When Sn (space group Imma) is calculated with r2SCAN meta-GGA, the V/N is 27.6 A^3/atom. Experiment gives Sn (I41/amd) a volume of 27.05 Å³/atom (diffraction). When HfGeO4 (space group P321, no. 150) (P = 0.5 GPa) is calculated with r2SCAN meta-GGA, the V/N is 20.9 A^3/atom. Experimentally, HfGeO4 (I41/a) at ambient pressure has a volume of 10.34 Å³/atom (diffraction). We ran PBE+U on Co12EuC6 (space group R-3m, no. 166) and found that its V/N is 9.7 A^3/atom. We ran rVV10 on 2H-ZnSe and found that its V/N is 23.9 A^3/atom. Experimentally, it has a volume of 22.39 Å³/atom (diffraction). We ran PBE+D3(BJ) on VInP2Br2 (space group P-6m2, no. 187) (biaxially strained by +0.5% in the (0001) plane) and found that its V/N is 23.0 A^3/atom. We ran r²SCAN+rVV10 on AlN (space group P-6m2, no. 187) (initial structure: WC type) and found that its V/N is 8.8 A^3/atom. When AlN (P63mc) is measured, the volume is 10.43 Å³/atom (diffraction). When ReCaH9 (space group P63/mmc, no. 194) is calculated with PET-OMat-S+D3(BJ) (machine-learned potential), the V/N is 8.0 A^3/atom. When Bi2GaTl (space group P4/mmm, no. 123) (uniaxial strain ∥ [100]: -0.8%) is calculated with DFT (PBE), the V/N is 29.6 A^3/atom. We ran DFT (PBE) on TiSi2O6 (space group C2, no. 5) and found that its V/N is 15.3 A^3/atom. When Ti2ZrPb3O9 (space group Cmmm, no. 65) is calculated with MACE-MPA-0 (machine-learned potential), the V/N is 13.4 A^3/atom. We ran DFT (PBEsol) on Zr3BaO6 (space group R32, no. 155) (P = 5 GPa) and found that its V/N is 13.2 A^3/atom. We ran PBE+D3(BJ) on CuBr-IV (space group P4/nmm) (+1.5% biaxial strain in the (001) plane) (remark: doubtful: the cell may not be fully relaxed) and found that its V/N is 21.1 A^3/atom. In the lab, unstrained CuBr (F-43m) shows a volume of 23.03 Å³/atom (diffraction). When ordered GeS0.5Se0.5 (space group Pmn21, no. 31) (P = 3 GPa) is calculated with rVV10, the V/N is 21.7 A^3/atom. When MgZnO2 (space group P3m1) (-3% uniaxial strain along [0001]) is calculated with rigid-ion Morse (force field), the V/N is 11.7 A^3/atom. We ran PET-OMAD-S (machine-learned potential) on NbZrN2 (space group I41/amd, no. 141) and found that its V/N is 11.1 A^3/atom. When ZnSnCd2O4 (space group Pm, no. 6) (biaxially strained by -2.4% in the (001) plane) is calculated with PBE+D3(BJ), the V/N is 14.8 A^3/atom. When ScFeGe (space group P-62m) (-0.5% biaxial strain in the (10-10) plane) is calculated with DFT (PBE), the V/N is 16.0 A^3/atom. When ZnBe2Cl6 (space group C222, no. 21) is calculated with DFT (PBEsol), the V/N is 27.5 A^3/atom. We ran MACE-MPA-0 (machine-learned potential) on MgHfSi2O7 (space group C2) (-1.5% uniaxial strain along [010]) and found that its V/N is 11.7 A^3/atom. We ran PET-OMAD-S (machine-learned potential) on SiC (space group P3m1, no. 156) and found that its V/N is 10.3 A^3/atom. As measured, SiC (R3m) has a volume of 10.36 Å³/atom (diffraction). We ran r2SCAN meta-GGA on NbTaMgO6 (space group P-421m, no. 113) and found that its V/N is 11.4 A^3/atom. When L12 ZnPt3 is calculated with r2SCAN meta-GGA, the V/N is 14.8 A^3/atom. Experiment gives ZnPt3 (Pm-3m) a volume of 14.75 Å³/atom (diffraction). When ScFeLa2O6 (space group P4/mmm, no. 123) is calculated with MACE-MPA-0 (machine-learned potential), the V/N is 12.8 A^3/atom. We ran DFT (PBEsol) on TiTaNbCo9 (space group P4mm) (+0.8% biaxial strain in the (001) plane) and found that its V/N is 11.4 A^3/atom.